Computed values

According to PET-OMat-S (machine-learned potential), Sr₂N (distrontium nitride) in R3̄m has a volume of 30.2 Å^3/atom.
According to PBE+D3(BJ), CuPt-ordered InGaSb2 in R3m has a volume of 32.2 Å^3/atom.
According to MACE-MPA-0+D3(BJ) (machine-learned potential), GeSnO4 in P21/m (remark: doubtful) has a volume of 12.4 Å^3/atom.
According to MACE-MPA-0 (machine-learned potential), BaSrZrTiO₆ in Pmm2 (2 + 2 superlattice) has a volume of 14.1 Å^3/atom.
According to MACE-MPA-0 (machine-learned potential), YTlOSe in Pmm2 has a volume of 30.0 Å^3/atom.
According to r2SCAN meta-GGA, NaAgIn₂Se₄ in Pc (2 + 2 superlattice) has a volume of 29.2 Å^3/atom.
According to SevenNet-l3i5 (machine-learned potential), ZrWN₂ in P3̄m1 (1 + 1 superlattice) has a volume of 11.4 Å^3/atom.
According to PET-MAD-S 1.6 (machine-learned potential), SnPbSSe in P3m1 (3 + 3 superlattice) has a volume of 28.4 Å^3/atom.
According to DFT (PBE), A15 Mo₃Ir has a volume of 15.5 Å^3/atom.
At the SevenNet-0 (machine-learned potential) level, thiogallate-type cadmium aluminum sulfide shows a volume of 23.4 Å^3/atom. Experiment gives CdAl2S4 (I-4) a volume of 22.82 Å³/atom (diffraction).
At the PET-OMat-S (machine-learned potential) level, In₂PSb in P4̄m2 shows a volume of 31.3 Å^3/atom.
According to MACE-MPA-0 (machine-learned potential), TaVCo₆ in Cmmm (1 + 1 superlattice) has a volume of 11.8 Å^3/atom.